Within DFT (LDA), a 2D form of Bi2Cu2O2SSe [P4mm, tetragonal] (number of layers: 3) is found to have a theoretical Eg of 0.00 eV. Experimentally, bulk BiCuOS0.5Se0.5 (alloy, P4/nmm) has a band gap of 0.89 eV (infrared diffuse reflectance). Ca substituting for Mg in Ir2Sc3Mg [P4/mmm, tetragonal] (1 out of 4) was studied in MACE-MPA-0 (machine-learned potential) (remark: doubtful: it relaxed to a cell whose proportions differ from the given one's by over 8%), where its substitution energy E_sub equals 0.69 eV. Within r2SCAN0, CrBa2F6 [Cmce, orthorhombic] is found to have a magnetic moment per atom of 0.44 μB/atom. Within hybrid DFT (HSE06), a (100)-oriented surface of BiRh2La2 [P4/mbm, tetragonal] (film thickness 11.5 Å) (remark: doubtful: it includes the strain energy of another functional's geometry) is found to have a surface energy of 0.98 J m⁻². A neutral Cr monovacancy in Cr2MnSe4 [P-1, triclinic] (supercell size: 28 atoms, reference: pure elements) was studied in DFT (r2SCAN) (remark: doubtful: it includes the strain energy of another functional's geometry), where its formation energy equals 2.76 eV. NiRh4 [R-3m, rhombohedral] was studied in DFT-PBEsol (remark: without LO-TO splitting), where its ω_max(Γ) equals 272 cm^-1. Pd2NiSn [P4/mmm] was studied in TM (remark: doubtful: the average over energy may be far from the value at the Fermi level itself, and can even change the other way), where its N(E) within ~0.4 eV of EF equals 0.645 states/eV per atom. 4M-yttrium selenide fluoride was studied in DFT-PBEsol, where its theoretical widest gap in the density of states around EF equals 2.029 eV and its theoretical HOMO-LUMO energy gap ΔEHL equals 2.029 eV. Within DFT (r2SCAN), a (100)-oriented surface of Zn2CuPd6 [Fmmm, orthorhombic] (film thickness 4.0 Å) is found to have a mean nearest-neighbor separation of 2.551 Å, a film thickness measured between the outermost atomic centers of 2.113 Å and a shortest interatomic contact of 2.549 Å. Neutral antisite Sn on the Se sublattice in rock-salt stannous selenide [Fm-3m, cubic] (supercell size: 32 atoms) was studied in DFT (r2SCAN), where its total magnetic moment per cell equals 0.086 μ_B and its maximum local spin moment equals 0.010 μ_B. A (100)-oriented surface of α-dimagnesium tricarbide (film thickness 13.2 Å) was studied in DFT (LDA), where its theoretical Eg^dir equals 1.302 eV. A slab model of the (110) surface of AlRhFeHf (~9 Å thick) was studied in DFT-PBEsol, where its N(E) within ~0.2 eV of EF equals 0.682 states/eV per atom, its spin polarisation near the Fermi level equals -42.90 % and its maximum local spin moment equals 1.547 μ_B. Within DFT-PBEsol, Ca2LaYGa4Ge4 [C2/m] is found to have an E_form of -0.63 eV per atom. Within hybrid DFT (HSE06), Zn2Au2MgBa [C2/m, monoclinic] is found to have a N(E) within ~0.4 eV of EF of 0.388 states/eV per atom. Within vdW-DF3-opt2, a neutral Si interstitial in Sr2Rh2GeSi [P4mm] (24-atom cell) is found to have a N(E) within ~0.4 eV of EF of 0.463 states/eV per atom. The (101) surface of Ti2Ni [I4/mcm] (13.2 Å film) was studied in DFT (r2SCAN), where its surface energy equals 2.13 J m⁻².